Calculated properties

Calculations on LiTaO3 (Pnma) with HSE06 yield a computed least direct gap of 4.16 eV, a density of 7.57 g/cm³ and an energy above competing phases of 110 meV/atom. As measured, LiTaO3 (R3c) has a smallest direct gap of 4.9 eV (298 K) and a density of 7450 kg/m³ (single crystal, trigonal 3m).
Calculations on BiTaO4 (P-1) with HSE06 yield a computed least direct gap of 4.12 eV. As measured, BiTaO4 (P-1) has a band gap of 3.06 eV (powder, UV-vis diffuse reflectance).
With HSE06, we obtain for orthorhombic ordered ZnTe0.75Se0.25 (Pmm2, no. 25) a computed least direct gap of 2.05 eV and a computed band gap with spin-orbit coupling of 1.81 eV.
Calculations on monoclinic Sr3Ga2P4 (C2/c, no. 15) with r²SCAN+rVV10 yield a computed least direct gap of 1.48 eV.
Calculations on Na4BaTi2Si10B2O30 (P-1) with HSE06 yield a computed least direct gap of 5.39 eV.
Calculations on B1 scandium(III) nitride with HSE06 yield a computed least direct gap of 2.01 eV. Experimentally, it has a smallest direct gap of 2.1 eV (rock-salt).
With HSE06, we obtain for Ba2ThS4 (I-42d) a computed least direct gap of 2.83 eV and a computed band gap with spin-orbit coupling of 2.82 eV.
Calculations on orthorhombic CdTiO3 (cadmium metatitanate) (Pna2_1, no. 33) with HSE06 yield a computed least direct gap of 3.94 eV. Experiment gives CdTiO3 (Pnma) a band gap of 2.8 eV (powder, diffuse reflectance).
With B3LYP, we obtain for Si29C3 (I-43m) (no spin) a computed least direct gap of 1.48 eV and a density of 2.40 g/cm³.
With HSE06, we obtain for BiAl(BO3)2 (R-3) a computed least direct gap of 5.80 eV, a computed band gap with spin-orbit coupling of 4.48 eV, a density of 5.77 g/cm³ and an energy above competing phases of 24 meV/atom.
Calculations on orthorhombic SmScO3 (samarium scandium oxide) (Pnma, no. 62) with HSE06 (remark: 4f levels left out) yield a computed least direct gap of 6.25 eV. Measurements on SmScO3 (Pnma) find a band gap of 5.55 eV (film, ellipsometry).
Calculations on triclinic BaMg3GeN4 (P-1, no. 2) with HSE06 yield a computed least direct gap of 3.71 eV, a density of 4.62 g/cm³ and an energy above competing phases of -50 meV/atom.